Calculated properties

formula & space group & case & observed & theory & remark & result \\
\hline
BaCa2P2 & P-3m1 & - & - & PET-OMAD-S (machine-learned potential) & - & elastic constant C44 30.52 GPa; Poisson's ratio (Hill average) 0.260; longitudinal speed of sound in a polycrystal 4.762 km/s; transverse speed of sound in a polycrystal 2.712 km/s; elastic Debye temperature 289.1 K \\
Ag2 Pd2 Sb1 Sn1 & P4mm & - & - & r²SCAN & - & lowest optical phonon at the zone centre (negative if imaginary) 50.47 cm⁻¹ \\
ordered Cd0.2Zn0.8S0.6Te0.4 & R3m & at a pressure of 1 GPa & - & r²SCAN & - & computed band gap 0.85 eV \\
Au4 Si1 & I-42m & - & - & r²SCAN & - & lattice constant a 5.734 Å; lattice constant c 5.497 Å; density 14.99 g/cm³; mean distance to the nearest neighbour 2.492 Å; mean distance from Si to its 8 nearest neighbours 2.522 Å \\
SrCaS2O8 & P-3m1 & - & - & GGA-PBEsol & - & lowest optical phonon at the zone centre (negative if imaginary) -59.78 cm⁻¹; mean electronic relative permittivity 2.551; long-wavelength refractive index (mean over directions) 1.597; birefringence (extraordinary less ordinary index) -0.021 \\
Ba3 Mo1 O6 & R-3 & - & - & r²SCAN & - & computed smallest direct gap 2.796 eV \\
ordered Cd0.25Zn0.25Hg0.5Se0.75Te0.25 & Cm & - & - & r²SCANh & - & energy of mixing from CdZn3Se3Te and CdHg3Se3Te in the Cm structure 7.922 meV/atom \\
rock-salt aluminium nitride & - & -1.2% (001) biaxial strain & AlN (F-43m): highest zone-centre phonon = 646 cm⁻¹ (film, infrared spectroscopic ellipsometry) & r²SCAN & without LO-TO splitting & highest zone-center phonon frequency 517 cm-1 \\